Simulation summary

Crystal, Space group, Case, Theory, Remark, Result, experimental value
hexagonal close-packed palladium, -, -, EAM (force field), -, VRH shear modulus G 50.12 GPa; Young's modulus E in the Hill approximation 138.5 GPa; elastic tensor component C11 277.9 GPa; elastic tensor component C12 172.9 GPa; elastic tensor component C13 136.4 GPa; elastic tensor component C33 304.1 GPa, "Pd (Fm-3m): shear modulus 50 GPa, Young's modulus 124 GPa (298 K)"
Mg₂ZnO₃, "P3̄m1, no. 164", +3% uniaxial deformation along [0001], HSE06@PBE, -, calculated energy gap 4.43 eV, -
Hf2GeTiO8, P-42m, -, GGA-PBEsol, -, heat of formation -3.07 eV atom⁻¹, -
M'-type dysprosium orthotantalate, -, -, GGA-PBEsol, not the ground state, cell volume per atom 12.2 A^3/atom, volume 12.36 Å³/atom (diffraction)
cubic perovskite monostrontium ruthenate, -, -, GGA-PBE, -, net spin moment 0.42 μB/atom, "SrRuO3 (orthorhombic distorted perovskite (GdFeO3 type), Pnma): saturation moment per atom 0.28 μB (high-field magnetization)"
HfSnO₄, "I4₁/amd, no. 141", -, GGA-PBEsol, -, calculated minimum direct energy gap 2.488 eV, -
zirconium(IV) oxide, "P4₂/nmc, no. 137", -, PBE+U, -, calculated minimum direct energy gap 4.115 eV, "ZrO2 (tetragonal, P42/nmc): smallest direct gap 5.87 eV (film, nanostructure, 5 nm layers in Al2O3 nanolaminate, Al2O3 absorption subtracted, optical transmission and reflection)"
ordered Si₀.₅Sn₀.₅, "P6₃/mmc, no. 194", -, revPBE, doubtful: it includes the strain energy of another functional's geometry, total energy with respect to the P3̄m1 structure 170.0 meV per atom, -
CuSnO2, P4mm, -, r²SCAN, -, average electron speed at the Fermi level 4.464 10⁵ m/s, -
Heusler NiCo₂Ge, "Fm3̄m, no. 225", -, SCAN, -, net spin moment 0.84 μB/atom, -
TiPd, "Pm3̄m, no. 221", at the lattice parameters of HfPd, r²SCAN, doubtful, net spin moment 0.56 μB/atom, -
InGaPAs, "P3m1, no. 156", "under uniaxial strain of -3% in the [0001] direction, other dimensions fixed", GGA-PBEsol, -, ⟨dNN⟩ 2.424 Å; shortest In–X distance (X in the first shell) 2.494 Å; longest In bond length in the first coordination shell 2.587 Å, -
InScZnO4, R3m, -, MACE-MPA-0+D3(BJ) (machine-learned potential), -, elastic tensor component C44 47.02 GPa; VRH Poisson's ratio 0.342; polycrystalline P-wave velocity 6.182 km/s; polycrystalline shear wave velocity 3.029 km/s; elastic Debye temperature θD 432.6 K, -
Ga6Al2TeSe7, P3m1, -, SevenNet-l3i5+D3(BJ) (machine-learned potential), -, heat of formation -0.54 eV atom⁻¹, -
RbAuBr₃, "C2/m, no. 12", -, GGA-PBE, -, cell volume per atom 36.5 A^3/atom, volume 33.93 Å³/atom (diffraction)
Ga₂SeTe₂, -, "free-standing 2D crystal, at the lattice parameters of Sc₂SeTe₂", LDA, without LO-TO splitting, highest Γ-point phonon frequency 181 1/cm, -
TiZrC2, P63mc, -, LDA, -, cell volume per atom 13.7 A^3/atom, -
ordered Sn₀.₅Si₀.₅O₂, "P2, no. 3", -, MACE-MPA-0 (machine-learned potential), -, heat of formation -2.22 eV atom⁻¹, -
EuZn3, Fm-3m, on the lattice of EuAu3, GGA-PBEsol, -, net spin moment 1.72 μB/atom, -
lanthanum orthotantalate, "P4̄m2, no. 115", -, GW (G₀W₀@PBE), -, calculated energy gap 3.25 eV, -
FeCoNi₂B₄, "Pmm2, no. 25", -, PET-OMat-S (machine-learned potential), without LO-TO splitting, highest Γ-point phonon frequency 735 1/cm, -
AgCuNiSn, "F4̄3m, no. 216", -, AM05, -, density of states N(E) averaged over approximately EF ± 0.2 eV 0.455 states/eV per atom; average electron speed at the Fermi level 7.192 10⁵ m/s, -
thiospinel CuRh₂S₄, -, -, GGA-PBE, -, heat of formation -0.44 eV atom⁻¹, -
Mn₂CoNi, "Pmmm, no. 47", "+2.25% biaxial strain parallel to (100), zero out-of-plane strain", GGA-PBE, -, ⟨dNN⟩ 2.510 Å; shortest Ni–X distance (X in the first shell) 2.509 Å; longest Ni bond length in the first coordination shell 2.582 Å, -